First-principles data

| crystal | symmetry | case | method | remark | result | lab value |
|---|---|---|---|---|---|---|
| Bi12TiO20 | I23 | - | r²SCANh | - | calculated least direct gap 3.98 eV | - |
| InAlP2 | I-42d | - | revTPSS | - | calculated least direct gap 1.68 eV | In0.5Al0.5P (zincblende random alloy, F-43m): smallest direct gap = 2.6 eV (film, low-temperature optical absorption) |
| Rb$_2$CuVS$_4$ | No. 70 | using the r2SCAN-rVV10 relaxed structure | PBE0 | - | calculated band gap 3.05 eV | - |
| Ce2O3 | P-3m1 | - | BLYP | - | lattice constant a 3.889 Å; lattice constant c 6.213 Å | a = 3.888, c = 6.069 Å (hexagonal La2O3 type) |
| BaMn$_2$As$_2$ (barium manganese arsenide) | No. 139 | - | AM05 | - | longitudinal speed of sound 3.98 km/s; transverse speed of sound 2.35 km/s; Debye temperature 281 K | Debye temperature = 246 K (tetragonal ThCr2Si2-type, calorimetric, low-temperature heat capacity) |
| V$_2$C (vanadium hemicarbide) | No. 60 | - | r²SCAN+D4 | - | volume 10.7 Å³ per atom | volume = 10.99 Å³/atom (diffraction) |
| LiZnPO4 | Cc | - | r2SCAN | of the electrons alone, at long wavelengths | refractive index 1.60; birefringence 0.0106 | - |
| ZrIr | Pm-3m | - | B3LYP | - | spin moment of Ir 0.20 μB | - |
| calcite-type zinc(II) carbonate | - | - | BEEF-vdW | - | volume 9.9 Å³ per atom | volume = 9.39 Å³/atom (diffraction) |
| TiOCl | Pmmn | - | optB86b-vdW, Reuss's bound, as under hydrostatic pressure | - | bulk modulus 28 GPa | bulk modulus = 31 GPa (orthorhombic layered oxyhalide, ambient-pressure phase, 300 K, synchrotron x-ray powder diffraction) |
| Bi$_2$MnTe$_4$ (manganese bismuth telluride) | No. 166 | - | optB88-vdW | - | lattice constant a 4.349 Å; lattice constant c 41.450 Å | a = 4.331, c = 40.915 Å (powder X-ray diffraction refinement) |
| ferroelectric sodium nitrite | - | - | revPBE | - | bulk modulus 19 GPa | bulk modulus = 21.9 GPa (single crystal, X-ray diffraction in a diamond anvil cell) |